formula, space group, case, method, result, measured
monoclinic MoW3S3Se5, "Cm, no. 8", (100) in-plane biaxial strain of +1.6%, PBE+D3(BJ), a 25.60 Å; unit-cell edge length b 3.282 Å; c-axis length 5.684 Å; ρ 8.118 g/cm^3; average nearest-neighbor distance 2.470 Å; d_min(S–first shell) 2.417 Å, -
trigonal PtSnS4, "P3m1, no. 156", -, r2SCAN+D3(BJ), a 3.594 Å; c-axis length 11.30 Å; ρ 5.806 g/cm^3; average nearest-neighbor distance 2.474 Å, -
4H-silicon carbide, "P6_3mc, no. 186", -, GGA-PBEsol, a 3.083 Å; c-axis length 10.09 Å; ρ 3.204 g/cm^3; average nearest-neighbor distance 1.888 Å; d_min(C–first shell) 1.887 Å; longest C–neighbour distance in the first coordination sphere 1.898 Å, "a = 3.081, c = 10.085 Å (4H), density = 3.2 g/cm³ (4-layer polytype, ceramic, sintered, mixed 4H/6H, powder with 1.69 wt% O)"
rhombohedral WHf4Si5, "R-3m, no. 166", at 3 gigapascals, GGA-PBEsol, a 3.677 Å; c-axis length 44.95 Å; ρ 9.824 g/cm^3; average nearest-neighbor distance 2.584 Å; d_min(W–first shell) 2.481 Å; longest W–neighbour distance in the first coordination sphere 2.481 Å, -
cubic Ga4Co4Nd3, "I-43m, no. 217", -, GGA-PBE, a 7.405 Å, -
spinel magnesium scandium sulfide, -, -, GGA-PBEsol, a 10.58 Å; ρ 2.717 g/cm^3; average nearest-neighbor distance 2.474 Å, a = 10.627 Å (diffraction)
rhombohedral lithium scandium tetrafluoride, "R-3m, no. 166", at 2.5 gigapascals, GGA-PBE, a 3.690 Å; c-axis length 16.86 Å; ρ 3.204 g/cm^3; average nearest-neighbor distance 2.104 Å, -
trigonal ZnBeS2, "P3m1, no. 156", (0001) in-plane biaxial strain of -1.5%, GGA-PBE, a 3.585 Å; c-axis length 6.070 Å; ρ 3.404 g/cm^3; average nearest-neighbor distance 2.165 Å; d_min(Zn–first shell) 2.287 Å; longest Zn–neighbour distance in the first coordination sphere 2.331 Å, -
tetragonal Ti2LaKO6, "P4/mmm, no. 123", -, LDA, a 3.851 Å; c-axis length 7.748 Å; ρ 5.344 g/cm^3; average nearest-neighbor distance 2.073 Å; d_min(K–first shell) 2.723 Å; longest K–neighbour distance in the first coordination sphere 2.847 Å, -
tetragonal Gd5B8Ge2, "P4/mbm, no. 127", -, PBE+U, a 7.320 Å; c-axis length 8.309 Å, -
rhombohedral ordered Cd0.5Mg0.5S, "R3m, no. 160", (0001) in-plane biaxial strain of +1.5%, GGA-PBE, a 4.177 Å; c-axis length 19.87 Å; ρ 3.333 g/cm^3; average nearest-neighbor distance 2.503 Å; d_min(Cd–first shell) 2.567 Å; longest Cd–neighbour distance in the first coordination sphere 2.573 Å, -
tetragonal TaBiBa2O6, "P4/mmm, no. 123", at 8 gigapascals, GGA-PBE, a 4.242 Å; c-axis length 8.505 Å; ρ 8.253 g/cm^3; average nearest-neighbor distance 2.235 Å; d_min(O–first shell) 1.922 Å; longest O–neighbour distance in the first coordination sphere 2.121 Å, -
rhombohedral GaInSeTe, "R3m, no. 160", (0001) in-plane biaxial strain of -1.5%, PBE+D3(BJ), a 3.999 Å; c-axis length 25.11 Å; ρ 5.603 g/cm^3; average nearest-neighbor distance 2.637 Å; d_min(Se–first shell) 2.656 Å; longest Se–neighbour distance in the first coordination sphere 2.656 Å, -
L12 Co3Ta, -, (111) in-plane biaxial strain of -3%, GGA-PBEsol, a 3.537 Å; ρ 13.45 g/cm^3; average nearest-neighbor distance 2.461 Å; d_min(Co–first shell) 2.461 Å; longest Co–neighbour distance in the first coordination sphere 2.541 Å; lattice strain Δd/d_0 of the (111) planes 1.694 %, "unstrained Co3Ta (α, Cu3Au type, Pm-3m): a = 3.647 Å (metastable phase, X-ray diffraction), density = 12.25 g/cm³ (X-ray density, metastable phase, X-ray diffraction)"
AlBNP, P-6m2, -, PBE+D3(BJ), a 3.161 Å; c-axis length 6.477 Å; ρ 2.453 g/cm^3; average nearest-neighbor distance 1.825 Å; d_min(Al–first shell) 1.825 Å; longest Al–neighbour distance in the first coordination sphere 1.825 Å, -
cubic ZnBa2TeO6, "Fm-3m, no. 225", -, GGA-PBEsol, a 8.142 Å; ρ 6.935 g/cm^3; average nearest-neighbor distance 2.154 Å; d_min(O–first shell) 1.952 Å; longest O–neighbour distance in the first coordination sphere 2.119 Å, -
orthorhombic ZnBa2Sb2, "Ibam, no. 72", (001) in-plane biaxial strain of +1%, GGA-PBEsol, a 7.205 Å; unit-cell edge length b 14.19 Å; c-axis length 6.881 Å; ρ 5.510 g/cm^3; average nearest-neighbor distance 2.993 Å; d_min(Zn–first shell) 2.762 Å, "ZnBa2Sb2 (Ibam): a = 7.192, b = 14.133, c = 6.96 Å (200 K, diffraction, on the paper's own axes)"
trigonal titanium disulfide, "P-3m1, no. 164", -, PBE+D3(BJ), a 3.357 Å; c-axis length 5.517 Å; ρ 3.453 g/cm^3; average nearest-neighbor distance 2.409 Å, "a = 3.412 Å (CdI2 type), density = 3.22 g/cm³ (hexagonal)"
orthorhombic Co2Sc2Ba4O9, "Fmmm, no. 69", -, PBE+U, a 8.325 Å; unit-cell edge length b 8.474 Å; c-axis length 15.80 Å, -
orthorhombic ordered Zr0.25Ti0.75Si, "Pmm2, no. 25", -, GGA-PBEsol, a 3.660 Å; unit-cell edge length b 7.497 Å; c-axis length 4.429 Å; ρ 4.745 g/cm^3; average nearest-neighbor distance 2.606 Å, -
tetragonal ZnCd2Te3, "I-4m2, no. 119", at 4 gigapascals, GGA-PBEsol, a 4.373 Å; c-axis length 18.65 Å; ρ 6.268 g/cm^3; average nearest-neighbor distance 2.659 Å; d_min(Te–first shell) 2.589 Å; longest Te–neighbour distance in the first coordination sphere 2.734 Å, -
MnNiP, P-62m, -0.8% biaxial strain in the (0001) plane, GGA-PBE, a 5.812 Å; c-axis length 3.487 Å; ρ 7.062 g/cm^3; average nearest-neighbor distance 2.246 Å; d_min(Mn–first shell) 2.321 Å; longest Mn–neighbour distance in the first coordination sphere 2.682 Å, -
hexagonal rubidium antimonide, "P6_3/mmc, no. 194", [1-100] axis strained uniaxially by -4.5%, GGA-PBEsol, a 6.112 Å; c-axis length 11.19 Å; ρ 3.360 g/cm^3; average nearest-neighbor distance 3.623 Å; d_min(Rb–first shell) 3.529 Å; longest Rb–neighbour distance in the first coordination sphere 4.142 Å, "unstrained Rb3Sb (Na3As type, P63/mmc): a = 6.28 Å; unstrained Rb3Sb (cubic): density = 3.64 g/cm³ (X-ray density)"
tetragonal Cu6Eu2P5, "I4/mmm, no. 139", -, PBE+U, a 4.077 Å; c-axis length 24.80 Å, "a = 4.074, c = 24.613 Å (293 K, diffraction)"
In4GaBi5, R3m, +1.5% biaxial strain in the (0001) plane, GGA-PBE, a 4.864 Å; c-axis length 58.04 Å; ρ 6.595 g/cm^3; average nearest-neighbor distance 2.929 Å; d_min(Bi–first shell) 2.804 Å; longest Bi–neighbour distance in the first coordination sphere 2.974 Å, -
Ti4AlN3, P63/mmc, -, GGA-PBE, a 2.995 Å; c-axis length 23.46 Å; ρ 4.745 g/cm^3; average nearest-neighbor distance 2.186 Å; d_min(Al–first shell) 2.835 Å; longest Al–neighbour distance in the first coordination sphere 2.995 Å, "a = 2.99, c = 23.37 Å, density = 4.7 g/cm³ (413 MAX phase)"
B1 strontium oxide, -, at 5 gigapascals, r²SCAN, a 5.088 Å; ρ 5.227 g/cm^3; average nearest-neighbor distance 2.544 Å; d_min(O–first shell) 2.544 Å; longest O–neighbour distance in the first coordination sphere 2.544 Å; volume change -4.676 %, "SrO (Fm-3m) at ambient pressure: density = 5.04 g/cm³; SrO (rocksalt, Fm-3m) at ambient pressure: a = 5.16 Å (298 K)"
GeGa4Te7, P-3m1, -3% uniaxial strain along [1-100], rev-vdW-DF2, a 4.023 Å; c-axis length 22.79 Å; ρ 6.392 g/cm^3; average nearest-neighbor distance 2.779 Å; d_min(Ga–first shell) 2.709 Å; longest Ga–neighbour distance in the first coordination sphere 3.173 Å, -
trigonal ordered InSe0.75S0.25, "P3m1, no. 156", (0001) in-plane biaxial strain of +2%, PBE+D3(BJ), a 4.075 Å; c-axis length 16.38 Å; ρ 5.134 g/cm^3; average nearest-neighbor distance 2.648 Å; d_min(Se–first shell) 2.668 Å; longest Se–neighbour distance in the first coordination sphere 2.671 Å, -
SiO2, P6222, +1% biaxial strain in the (11-20) plane, LDA, a 5.066 Å; c-axis length 5.585 Å; ρ 2.437 g/cm^3; average nearest-neighbor distance 1.608 Å; d_min(Si–first shell) 1.606 Å; longest Si–neighbour distance in the first coordination sphere 1.609 Å, "unstrained SiO2 (β-quartz, P6222): a = 5.02, c = 5.48 Å (single crystal, high-temperature phase, stable above 573 C), density = 2.533 g/cm³"
monoclinic ordered PtGe0.5Si0.5, "P2_1/m, no. 11", -, GGA-PBE, a 5.733 Å; unit-cell edge length b 3.676 Å; c-axis length 6.133 Å; ρ 12.61 g/cm^3; average nearest-neighbor distance 2.459 Å; cell angle beta (conventional cell) 90.31 deg, -
orthorhombic PZT 50/50, "Amm2, no. 38", [100] axis strained uniaxially by +2%, GGA-PBEsol, a 4.096 Å; unit-cell edge length b 7.981 Å; c-axis length 8.282 Å; ρ 7.967 g/cm^3; average nearest-neighbor distance 2.038 Å; d_min(Pb–first shell) 2.426 Å, -